Simulation summary

When LaMg (Pm-3m) is measured, the volume is 31.17 Å³/atom (diffraction). When CsCl-type LaMg is calculated with MACE-MPA-0 (a learned potential that was trained on PBE), at its own relaxed structure and not DFT's, the cell volume per atom is 31 A^3/atom.